Computed values

PBE predicts that cubic PbTiO3 (space group Pm-3m, No. 221) (at 16 GPa) has a volume of 11.6 A^3/atom. Experiment gives PbTiO3 (P4mm) at ambient pressure a volume of 12.67 Å³/atom (158 K, diffraction).

PBEsol predicts that RuS2 (space group P42/mnm, No. 136) has a theoretical density of 5.416 g/cm^3, a mean nearest-neighbour distance of 2.301 angstrom, a cell parameter a of 5.280 angstrom, a unit cell dimension c of 3.633 angstrom and a mean bond length between the S site and its 3 nearest neighbours of 2.309 angstrom. When RuS2 (C2 type, Pa-3) is measured, the density is 6.14 g/cm³.

revPBE gives ordered Ga0.5In0.5Sb (space group P3m1, No. 156) a single-crystal elastic constant C44 of 18.27 GPa.

HSEsol predicts that beta-Sn3N4 (space group P63/m, No. 176) (-2% (0001) biaxial strain) has a calculated minimum direct band gap of 1.476 eV. In the lab, unstrained Sn3N4 (γ, spinel, Fd-3m) shows a band gap of 1.55 eV.

PBEsol gives C5Si7 (space group P3m1, No. 156) (at 4.5 GPa) (remark: doubtful: the k-mesh, or the interpolation on it, may be too coarse) a volume of 11.4 A^3/atom.

MACE-MPA-0 (machine-learned potential) predicts that Co2Ni2CuPd (space group P3m1, No. 156) has a volume of 12.0 A^3/atom.

MACE-MPA-0 (machine-learned potential) predicts that LiNiGaCl6 (space group P-31c, No. 163) (remark: not the ground state) has a modulus of rigidity (Hill average) of 20.28 GPa, a Young's modulus (Voigt–Reuss–Hill average) of 52.63 GPa, a single-crystal elastic constant C11 of 65.63 GPa, a single-crystal elastic constant C12 of 30.79 GPa, a single-crystal elastic constant C13 of 29.04 GPa and a single-crystal elastic constant C33 of 82.12 GPa.

rSCAN gives Ti4O5 (space group I4/m, No. 87) (at 12 GPa) a calculated band gap E_g of 0.00 eV.

PBE+D2 gives body-centered tetragonal ZnO a calculated minimum direct band gap of 0.880 eV. Experiment gives ZnO (P63mc) a band gap of 3.4 eV (0 K).

PBE predicts that Ti3Pt3GeSi2 (space group P-6, No. 174) (+2.25% shear deformation between [1-100] and [0001]) has an E(ε) − E(0) of 2.227 meV/atom and a shear stress of 2.066 GPa.

PBE gives CuZn2O3 (space group P63mc, No. 186) a theoretical density of 5.495 g/cm^3, a mean nearest-neighbour distance of 1.980 angstrom, a cell parameter a of 3.258 angstrom, a unit cell dimension c of 15.93 angstrom and a mean bond length between the Cu site and its 4 nearest neighbours of 1.991 angstrom.

SevenNet-0+D3(BJ) (machine-learned potential) gives Cd3In2GeO8 (space group Cm) (-1.5% biaxial strain in the (001) plane) an E(ε) − E(0) of 2.667 meV/atom and an avg. in-plane stress (+ = tension) of -2.102 GPa.

LAK gives ordered AlTe0.25Se0.25S0.5 (space group P3m1, No. 156) (at 3 GPa) a calculated minimum direct band gap of 2.078 eV.

PET-MAD-S 1.6+D3(BJ) (machine-learned potential) gives ordered RuGe0.75Sn0.25 (space group R3, No. 146) a volume of 14.9 A^3/atom.

LDA predicts that Sn2Pb3Si3 (space group Pm) (at 3 GPa) has an electronic density of states near the Fermi level (within about 0.2 eV) of 0.321 states/eV per atom.

PBE+D3(BJ) predicts that HgO (space group Imm2, No. 44) (remark: doubtful) has a total-energy difference E − E_Pnma of 121.2 meV/atom.

HSE06@PBE gives an atomically thin sheet of SnSSe (remark: doubtful) a VBM depth below vacuum of 6.55 eV.

rSCAN gives Ba2TiRuO6 (space group P4/mmm, No. 123) ((100) biaxial strain, ε_∥ = +1.5%, ε_⊥ = 0) (remark: doubtful) a net spin moment of 0.01 μ_B/atom.

PET-OMAD-S (machine-learned potential) gives ordered In0.5Al0.5N (space group P3m1, No. 156) a lowest zone-center optical phonon frequency (negative if imaginary) of 136.7 cm-1.

PBE+U gives LiMgNiF6 (space group P-31c, No. 163) an E_f of -2.85 eV/atom.

SevenNet-l3i5 (machine-learned potential) gives Ba3Ru2SnO9 (space group Cmmm) a bulk modulus K of 154 GPa.

r2SCAN+D3(BJ) gives Ca2TlTaO6 (space group P4/mmm) (remark: without LO-TO splitting) a highest optical phonon frequency at Γ of 837 cm-1.

PBE gives PtPdSi2 (space group P4/mmm) an E_f of -0.25 eV/atom.

PET-OMat-S (machine-learned potential) gives ordered Sn0.5Ge0.25Si0.25 (space group P-4m2, No. 115) (-0.5% (001) biaxial strain) an E(ε) − E(0) of 0.374 meV/atom and an avg. in-plane stress (+ = tension) of -0.416 GPa.

PBE predicts that LiAgF2 (space group R-3m, No. 166) (remark: without LO-TO splitting) has a highest optical phonon frequency at Γ of 458 cm-1.

PBEsol gives Hf2ZrTiO8 (space group I-42m) a lowest zone-center optical phonon frequency (negative if imaginary) of 65.91 cm-1, an average high-frequency dielectric constant of 5.586, a directionally averaged long-wavelength refractive index of 2.364 and an optical birefringence (extraordinary minus ordinary) of -0.133.

PBEsol predicts that InCuO (space group P2/c, No. 13) (+4.5% [100] uniaxial strain, lateral dimensions fixed) has a mean nearest-neighbour distance of 1.993 angstrom, a distance from copper to the closest atom in its first coordination shell of 1.809 angstrom and a maximum first-shell bond length around copper of 1.815 angstrom.

PBE predicts that α-MoSi2 has a cell parameter a of 3.217 angstrom, a unit cell dimension c of 7.874 angstrom, a theoretical density of 6.198 g/cm^3, a mean nearest-neighbour distance of 2.605 angstrom, a distance from silicon to the closest atom in its first coordination shell of 2.597 angstrom and a maximum first-shell bond length around silicon of 2.640 angstrom. Experiment gives it a = 3.205 Å (tetragonal) and a density of 6.24 g/cm³ (tetragonal, X-ray density).

PBE predicts that Cu2In2Se3S (space group C2) (-0.8% uniaxial strain along [010]) has a volume of 24.3 A^3/atom.

HSE06 predicts that RbTaO3 (space group Amm2, No. 38) has a calculated band gap E_g of 3.74 eV.

WC gives ordered W0.6Mo0.4 (space group Fmmm, No. 69) (-3% (001) biaxial strain) an electronic density of states near the Fermi level (within about 0.2 eV) of 0.532 states/eV per atom.

PBEsol gives HfZr2TaO8 (space group P-4m2, No. 115) (-1% (100) biaxial strain) an E(ε) − E(0) of 2.533 meV/atom and an avg. in-plane stress (+ = tension) of -3.384 GPa.